First-principles data

NaMgSb (P4/nmm); hybrid DFT (HSE06); calculated band gap 1.59 eV
(103)-oriented tetragonal CdHf₂ surface (I4/mmm); r²SCAN+rVV10; surface energy 1.88 J/m²
cotunnite (PbCl2) (Pnma); hybrid DFT (HSE06); calculated band gap 4.81 eV [measured: band gap = 4.86 eV (probably a direct gap, at an unstated temperature, from optical spectra, on microcrystals embedded in NaCl)]
orthorhombic WSr₃N₄ (Pbca); DFT (r2SCAN); volume 18.6 Å³ per atom
700 °C-grown GaSb + 10% GaAs alloy (anion share 0.8, Zn dopant at 10^18.6 atoms/cm³); VASP (PBEsol with hybrid band edges); log10 of the holes per cm³ 18.61; log10 of the compensating charge per cm³ 15.62; supersaturation -0.822 eV
+1% strained Os(0001) at 1 Pa and 25 °C; RPBE (remark: counted from water less hydrogen); energy of adsorbed O -0.11 eV
ZnO, doped with 10^18.3 cm⁻³ Li, grown at 700 °C with anion share 1; VASP (PBEsol); Fermi level at 300 K 0.164 eV; acceptor level 0.234 eV; log10 of the solubility per cm³ 20.78; supersaturation -0.855 eV
hexagonal Sn₃Pt₂OsSc₃ (P6̄2m); DFT (r2SCAN); formation energy -0.89 eV per atom
(0001)-oriented rhombohedral YOF surface (R3̄m); band alignment in G0W0 (on r²SCAN's bands); ionisation energy by G0W0 8.38 eV; electron affinity by G0W0 at the most stable face 0.99 eV
Pt/Rh/Pt(111) sandwich structure; RPBE with the computational hydrogen electrode; overpotential of oxygen reduction 0.529 V; overpotential of hydrogen evolution 0.05 V
tetragonal NbTa₂Cl₇ (I4/mmm); r²SCAN+rVV10; calculated band gap 0.76 eV
tetragonal Pd₂TbP₂ (I4/mmm); DFT (PBE) (remark: 4f moments left out); net magnetic moment 0.00 μB per atom [measured: saturation moment per atom = 1.8 μB (single crystal, in a saturating field, 2 K, extraction magnetometry)]